Sr₃SiO₅ (space group I4/mcm) by SevenNet-0+D3(BJ) (machine-learned potential) -> volume 14.2 Å³/atom; vs observed: Sr3SiO5 (P4/ncc): volume 14.45 Å³/atom (diffraction)
HfMnGa (space group I4mm) by LDA -> volume 14.6 Å³/atom
AgTl₂TaO₄ (space group Cm) by PBEsol -> volume 18.2 Å³/atom
MgGeN₂ (space group R3m), +2% biaxial strain in the (10-10) plane by PBEsol -> volume 12.3 Å³/atom
SrNi2Si2 (space group I4/mmm) by optB88-vdW -> volume 16.9 Å³/atom
BaZrF6 (space group Fm-3m) by PET-MAD-S 1.6 (machine-learned potential) -> volume 24.7 Å³/atom; vs observed: BaZrF6 (Cmme): volume 15.02 Å³/atom (293 K, diffraction)
PbSi₂Ge₃ (space group Imm2) by r2SCAN -> volume 24.2 Å³/atom
CdPO2Cl (space group P21/m) by r2SCAN+D4 -> volume 16.1 Å³/atom
GeSi₂ (space group Imma), at 2 GPa by rMS-RPBEl -> volume 20.7 Å³/atom
TiIrCu (space group Cmcm) by PBEsol -> volume 13.7 Å³/atom
SrAl₂S₄ (space group I422) by r2SCAN+D3(BJ)-ATM -> volume 23.2 Å³/atom
MoNi (space group Pmma) by HSEsol -> volume 12.4 Å³/atom